First-principles data

According to HSE06@PBE, InB7N8 (space group Amm2) (at 2 GPa) has a calculated band gap of 1.5 eV.
At the PBEsol level, Co₂AlO₄ spinel shows a density of 5.119 g/cm³, a mean distance to the nearest neighbour of 1.853 Å, a lattice constant a of 8.153 Å and a mean distance from the Co site to its 6 nearest neighbours of 2.028 Å.
At the LDA level, AlBN₂ (space group P6̄2m) (pressurized to 1 GPa) shows a volume of 10 Å³ per atom.
According to optB88-vdW, ZrNbC₂ (space group R3̄m) (under uniaxial strain of -1.5% in the [0001] direction) has a density of states at the Fermi level of 0.321 states/eV per atom and a mean Fermi velocity of 6.595 10⁵ m/s.
According to SevenNet-l3i5 (machine-learned potential), HfZrTi₂Si₄ (space group Pm) ((010)-plane biaxial strain: +2%) has a volume of 17 Å³ per atom.
According to PET-OMat-S (machine-learned potential), Ag5CuSn2 (space group P21/m) (-1.2% uniaxial strain along [001]) has a volume of 19 Å³ per atom.
At the PBE level, rocksalt scandium phosphide (pressurized to 16 GPa) shows a volume of 17 Å³ per atom. Measurements on ScP (Fm-3m) at ambient pressure find a volume of 18.74 Å³/atom (diffraction).
At the PBE+D3(BJ) level, HfTaSe₄ (space group P2/m) (+2.4% (100) biaxial strain, out-of-plane dimension fixed) (remark: without LO-TO splitting) shows a highest zone-center phonon of 234 cm⁻¹.
According to PBEsol, PbSc₂ZrO₆ (space group R32) has a density of 6.349 g/cm³, a mean distance to the nearest neighbour of 2.051 Å, a lattice constant a of 5.647 Å, a lattice constant c of 13.76 Å and a mean distance from the Pb site to its 3 nearest neighbours of 2.402 Å.
At the PET-MAD-S 1.6 (machine-learned potential) level, GeCSi₁₀ (space group Cm) (under +1.12% shear between [010] and [001]) shows an energy relative to the unstrained cell of 0.334 meV/atom and a shear stress of 0.502 GPa.
At the LDA level, Pb2SnGe (space group P-4m2) shows a formation energy of 0.2 eV per atom.
According to PBEsol, In₂Ga₂AlN₅ (space group Imm2) has a longest distance from Al to its first shell of neighbours of 1.917 Å.
At the PBEsol level, A15 niobium-tin shows a density of 9.094 g/cm³, a mean distance to the nearest neighbour of 2.705 Å, a lattice constant a of 5.255 Å and a mean distance from the Sn site to its 12 nearest neighbours of 2.938 Å. When Nb3Sn (Pm-3n) is measured, the density is 8.92 g/cm³ and a = 5.289 Å (Cr3Si type, 75 at.% Nb).
According to PBEsol, cubic titanium hydride has a volume of 7 Å³ per atom. When TiH2 (Fm-3m) is measured, the volume is 7.42 Å³/atom (diffraction).
According to PBE, CdCuO₂ (space group P4/mmm) has a density of 7.253 g/cm³, a mean distance to the nearest neighbour of 2.278 Å, a lattice constant a of 3.233 Å, a lattice constant c of 4.556 Å and a mean distance from the Cu site to its 6 nearest neighbours of 2.283 Å.
According to r2SCAN, HfZrN₂ (space group P6̄m2) (under uniaxial strain of +3.6% in the [0001] direction) has a density of states within about 0.2 eV of the Fermi level of 0.313 states/eV per atom.
At the PBE+D3(BJ) level, WMo₃S₈ (space group Pmm2) shows a calculated band gap of 0.8 eV.
According to B3LYP, CaCd₂As₂ (space group P3̄m1) has a calculated band gap of 1.5 eV.
At the PBEsol level, antiperovskite Fe₃GaC shows a magnetic moment of 0.6 μB per atom.
According to PBEsol, RbBiF₄ (space group R3̄m) has a calculated smallest direct gap of 4.601 eV.
According to PBE+D3(BJ), Mg₂CdSn₅O₈ (space group Pm) has a volume of 17 Å³ per atom.
According to SevenNet-0 (machine-learned potential), ScGaN₂ (space group Cm) has a volume of 13 Å³ per atom.
According to MACE-MPA-0 (machine-learned potential), HfZrTiN₃ (space group P3̄m1) (P3̄m1 site ordering, fraction of unlike pairs = 33%) has a formation energy of -1.8 eV per atom.
At the AM05 level, ilmenite-type lithium niobate (space group R3̄) shows a calculated band gap of 4.0 eV. In experiments on LiNbO3 (R3c), the band gap is 4.0 eV (approximate).